Simulation summary

* V5Pd4Au6 (C2/m): r2SCAN bulk elastic modulus 145 GPa
* ZrWO5 (P2_1/c, no. 14): r²SCAN+rVV10 V/N 13 A^3/atom
* Ba2PF (Pnma, no. 62): r2SCAN magnetic moment 0.0 μB/atom
* PbAu2O5 (P1, no. 1): r²SCAN+rVV10 magnetic moment 0.0 μB/atom
* indium sesquiselenide (In2Se3) (P-3m1, no. 164): the RPA on a reaction (on r²SCAN's orbitals) ΔE (RPA) for Se(s) loss 0.59 eV per Se atom
* niobyl phosphate (NbPO5) (C2/c, no. 15): r2SCAN V/N 12 A^3/atom; vs observed: NbPO5 (P4/n): volume = 11.97 Å³/atom (298 K, diffraction)
* SrCuZnF7 (Imma, no. 74): r2SCAN ΔH_f -2.7 eV/atom
* CaIn2 (P63/mmc): derived from r²SCAN and from the RPA on formation and cohesion (on r²SCAN's orbitals) absolute difference between the RPA and DFT formation energies 0.15 eV/atom